YCo2NiB (space group P4/mmm) by BLYP → atomic volume 13.0 Å^3/atom
Y3ZrTi2N6 (space group C2/m) by HISS → atomic volume 12.0 Å^3/atom
K2TlTaSe4 (space group I-42m) by B3PW91 → atomic volume 33.6 Å^3/atom
K4SiCN4 (space group C2/m) by r2SCAN → atomic volume 20.0 Å^3/atom
LaYMo2N6 (space group Pm), -1.2% uniaxial strain along [001] by r2SCAN → atomic volume 16.0 Å^3/atom
HfRuVN3 (space group Imm2) by HSE06 (remark: doubtful: a missing or small moment may come from starting with too little spin, or none) → atomic volume 10.5 Å^3/atom
CuSnAs2 (space group I-42d) by SevenNet-0 (machine-learned potential) → atomic volume 25.0 Å^3/atom
ZnHgSn2P3Sb (space group P1) by PBE0 → atomic volume 26.0 Å^3/atom
Be2LiGaSe4 (space group I-42m) by revTPSS → atomic volume 19.8 Å^3/atom
MoRhAg (space group Imm2) by HSEsol → atomic volume 14.6 Å^3/atom
InN (space group F-43m), -4.5% biaxial strain in the (110) plane by PBEsol+D3(BJ) → atomic volume 14.4 Å^3/atom; vs lab value: unstrained InN (P63mc): volume = 15.39 Å³/atom (diffraction)
Zn2CdO3 (space group Immm) by MACE-MPA-0 (machine-learned potential) → atomic volume 11.3 Å^3/atom
TiRh (space group Cmcm) by HSEsol → atomic volume 14.2 Å^3/atom; vs lab value: TiRh (P4/mmm): volume = 14.95 Å³/atom (diffraction)
In3AlNAs3 (space group Cm) by HSEsol → atomic volume 22.6 Å^3/atom
Y2ZrC3 (space group I4/mmm) by HSE06 → atomic volume 15.0 Å^3/atom
Ta2RuNiSn2 (space group I-42d) by PBEsol → atomic volume 18.4 Å^3/atom
In3GaNSb3 (space group R3m) by HSE06 → atomic volume 28.3 Å^3/atom
LiNaO (space group P4/nmm) by r2SCAN → atomic volume 12.0 Å^3/atom
Be2CdZn2Te5 (space group I-4m2) by PBEsol → atomic volume 26.6 Å^3/atom
MgZn3Se2Te2 (space group P3m1), (0001) plane strained biaxially by -1.2% by PBEsol → atomic volume 25.8 Å^3/atom
Na2SrOsO6 (space group Fm-3m) by r2SCAN → atomic volume 15.3 Å^3/atom
gamma-PbGe4O9 by r2SCAN+rVV10 → atomic volume 12.6 Å^3/atom; vs lab value: volume = 12.59 Å³/atom (diffraction)
Ca2PdO4 (space group Cmmm) by r2SCAN → atomic volume 14.3 Å^3/atom
SrZn4Si3 (space group P4/mmm) by PBEsol → atomic volume 17.7 Å^3/atom
Ba2Te2SeS (space group P1), +2.4% biaxial strain in the (001) plane by PBEsol → atomic volume 35.7 Å^3/atom
PbZn3Te4 (space group R3m) by MACE-MPA-0+D3(BJ) (machine-learned potential) → atomic volume 32.3 Å^3/atom
Ti2TaW5 (space group C2/m), +4.5% biaxial strain in the (001) plane by PET-OMAD-S (machine-learned potential) → atomic volume 16.5 Å^3/atom
ZnHgSe2 (space group Cm) by PET-MAD-S 1.6 (machine-learned potential) → atomic volume 26.0 Å^3/atom
ScTe (space group P4/nmm) by PET-OMAD-S (machine-learned potential) → atomic volume 24.0 Å^3/atom; vs lab value: ScTe (P63/mmc): volume = 24.71 Å³/atom (293 K, diffraction)
CdCN2 (space group I-42d), (100) plane strained biaxially by +1.5% by HISS → atomic volume 16.7 Å^3/atom; vs lab value: unstrained CdCN2 (R-3m): volume = 13.10 Å³/atom (diffraction)
In4Al4NAs7 (space group R3m), 2 GPa by PBEsol → atomic volume 23.0 Å^3/atom
Ag2GaBSSe3 (space group P1), (001) plane strained biaxially by -1% by r2SCAN → atomic volume 20.9 Å^3/atom